{"formula": "AlTi3N", "sg": "Pm-3m, #221", "xc": "DFT (r2SCAN)", "remark": "the lattice has imaginary phonons at 295 K in one or more functionals", "cell length a [angstrom]": 4.112, "measured": "a = 4.112 Å (powder)"}
{"formula": "gas-phase reaction TaH2 → TaH + H", "xc": "a collision-limit estimate on ωB97M-V//PBE0-D3(BJ)", "remark": "not checked against measurements; spin-orbit coupling is treated only roughly; a ground state's spin is unsure", "upper bound on log10(k∞/s⁻¹) at 200 °C": -17.3, "upper bound on log10(k∞/s⁻¹) at 300 °C": -11.6, "upper bound on log10(k∞/s⁻¹) at 400 °C": -7.6}
{"formula": "C2* → 2 C* on the Mo(110) surface", "xc": "rev-vdW-DF2", "breaking C–C bond length in the transition state [angstrom]": 2.06, "ν‡ (magnitude of the imaginary frequency, fixed slab) [cm⁻¹]": 411, "Bader charge on the adsorbate in the transition state (net) [e]": -1.80, "ZPE correction to the forward barrier [eV]": -0.08}
{"formula": "non-crystalline In-Zn oxide of metal composition In:Zn = 1:3", "case": "O atom (bonded to 1 In and 3 Zn; 2.63 Å from the defect) at an O vacancy (charge +2; the missing O was bonded to 3 In and 1 Zn; nearest metals In at 2.0 Å, In at 2.2 Å, In at 2.6 Å, Zn at 2.8 Å and Zn at 2.9 Å)", "xc": "HSE06 on r2SCAN geometries", "remark": "such values missed their lab check; a learned potential made the glass; includes a lasting rearrangement of the glass", "¹⁷O C_Q [MHz]": 2.69}
{"formula": "first transition state in the aqueous cleavage of the B-N bond of B(OH)2-NHBH2 (a cluster model of boron nitride) by HF2⁻", "case": "3 further explicit waters, etchant at 1 mol/L, associative path; at this point: B-F forms", "xc": "B3LYP-D4/C-PCM", "internuclear distance of the scissile B–N bond to the leaving group [angstrom]": 1.487, "modulus of the imaginary frequency ωi [cm⁻¹]": 218, "forming B–F bond distance [angstrom]": 1.858, "forming bond–leaving group bond angle [°]": 101}
{"formula": "LaF3 (0001) surface", "case": "reaction La(py)* + pyridine(g) → La(py)2* (py = pyridine) at a top La atom (originally bonded to 9 F), 1.33 nm² cell", "xc": "RPBE//r2SCAN+rVV10", "remark": "not checked against measurements; a state may be metastable", "ΔE_rxn for the ligand-uptake step [eV]": 1.06}
{"formula": "non-crystalline Al2O3 with 7.2 surface OH groups per square nanometer", "case": "reaction InMe3 → InMe2* + Me* (InMe3 = trimethylindium), 1.11 nm² cell", "xc": "HSE06-D3(BJ)//r2SCAN+rVV10", "remark": "r2SCAN+rVV10 missed its lab check on barriers; includes a surface proton's move; one patch of a glass that a learned potential made; the slab has a lower form", "activation energy from the adsorbed state [eV]": 0.44}
{"formula": "gas-phase reaction InH2(OMe) → InH(OMe) + H", "xc": "PBE0-D3(BJ)", "remark": "not checked against measurements", "ΔH_diss(298 K) of the bond [kJ mol⁻¹]": 278.8, "reaction entropy ΔSr (298 K, 1 bar) [J/(mol K)]": 128}